Computed values

- Rb₂OHBr in P2₁/m, no. 11: r²SCAN+rVV10 calculated least direct gap 4.05 eV
- CuLiO₂ in R3̄m, no. 166: r²SCAN+rVV10 density 5.03 g/cm³, cohesive energy 4.17 eV/atom
- manganese(II) chromate in Cmcm, no. 63: DFT (PBE) largest atomic moment 3.48 μB, magnetisation 0.00 T, size of the spin polarisation at Fermi level 0.0 %, lead of parallel spins over the best other order -54 meV per magnetic atom [experiment: Mn0.5Cr0.5O2 (alloy, orthorhombically distorted rutile, CaCl2 type, Pnnm): saturation moment per atom = 0.107 μB]
- Ag2Pd3Se4 in P21/c: r²SCAN+rVV10 density 8.22 g/cm³, energy above competing phases -21 meV/atom, cohesive energy 3.70 eV/atom, states at Fermi level 0.08 per eV per atom
- ThCr2Si2-type SrCo2Si2 in I4/mmm, no spin: r2SCAN meta-GGA shear modulus 67 GPa, Young's modulus 159 GPa
- Re₄GdGeSi in Cmmm, no. 65: r2SCAN meta-GGA largest atomic moment 7.06 μB, magnetisation 0.00 T, size of the spin polarisation at Fermi level 0.0 %, lead of parallel spins over the best other order -2 meV per magnetic atom
- BeTa₂B₆ in P6/mmm, no. 191, spin-restricted: r2SCAN meta-GGA volume 8.6 Å³ per atom
- Pt₂Rb in Cmmm, no. 65: r2SCAN meta-GGA energy of formation -0.28 eV per atom
- Be₃PtMn₂ in P6₃/mmc, no. 194: r2SCAN meta-GGA net moment 0.00 μB per atom
- MgCd2As2 in P-3m1: HSE06 hybrid DFT energy of formation -0.31 eV per atom
- PdBaNaH₃ in P6₃/mmc, no. 194: r2SCAN meta-GGA volume 16.1 Å³ per atom
- rubidium fluoroborate in P4/n, no. 85: r2SCAN meta-GGA volume 14.4 Å³ per atom [experiment: RbBF4 (Pnma): volume = 15.61 Å³/atom (diffraction)]
- As₄O₄Cl₁₂ in P1̄, no. 2: r²SCAN+D4 net moment 0.00 μB per atom
- LiKSiF₆ in P6₃mc, no. 186: r²SCAN0 volume 12.5 Å³ per atom
- ReZrGdB₆ in Pmma, no. 51: r2SCAN meta-GGA density 8.82 g/cm³, cohesive energy 6.82 eV/atom, states at Fermi level 0.09 per eV per atom
- CsClF2 in I4/mcm: r²SCAN+rVV10 density 3.84 g/cm³, energy above competing phases 38 meV/atom, cohesive energy 2.86 eV/atom